{"compound": "rhombohedral FeTlO3", "space_group": "R-3", "method": "PBEsol", "remark": "doubtful: it relaxed to a cell whose proportions differ from the given one's by over 8%", "average volume per atom [Å³/atom]": 13.8, "lab value": "FeTlO3 (Pnma): volume 11.28 Å³/atom (diffraction)"}
{"compound": "Ga7AlSe5S3", "space_group": "P3m1", "system": "+1.5% biaxial strain in the (0001) plane", "method": "r2SCAN+D3(BJ)", "average volume per atom [Å³/atom]": 23.9}
{"compound": "cubic tetrafluorosilane", "space_group": "I-43m", "system": "at 2 GPa", "method": "rev-vdW-DF2", "average volume per atom [Å³/atom]": 13.7}
{"compound": "hexagonal HfTi3Sn2", "space_group": "P-6m2", "method": "r2SCAN", "average volume per atom [Å³/atom]": 19.2}